Simulation summary

| crystal | space group | case | expt. | functional | result |
|---|---|---|---|---|---|
| Hf₂Ag | I4/mcm | (111) face | - | r2SCAN+rVV10 | surface energy 1.86 J/m² |
| BaMg₃Ga₂ | C2/m | point defect Oᵢ | - | r²SCAN | binding energy of one added O atom 3.95 eV; volume that one added O atom takes up 12.1 Å³; change of the cell's net moment with one O atom added 0.00 μB |
| Mg₂Ga₂Se₄S | P-3m1 | start: r²SCAN, carriers: electrons | - | G0W0 from r2SCAN | electron mass by G0W0, in the lightest direction 0.15 mₑ; electron mass by G0W0, in the heaviest direction 0.32 mₑ; assured density-of-states mass of the electrons by G0W0 0.18 mₑ; complexity factor of the electrons by G0W0 1; assured complexity factor of the electrons by G0W0 1 |
| CsSbTeO6 | Imma | - | - | HSE06 | computed band gap 2.70 eV |
| MnFe₄SiB₂ | I4/mcm | (102) face, slab: large | - | RPBE | adsorption energy of O by RPBE -0.845 eV |
| Ca3Ga2Ge3 | Pnma | - | - | r²SCAN | density 4.40 g/cm³; energy above competing phases 22 meV/atom; cohesive energy 3.58 eV/atom; states at Fermi level 0.04 per eV per atom |
| antiperovskite manganese nickel nitride | - | - | volume = 11.74 Å³/atom (diffraction) | r²SCAN | volume 11.7 Å³ per atom |
| TiPd₅ | Cmmm | - | - | r²SCAN | shear modulus 70 GPa; Young's modulus 188 GPa |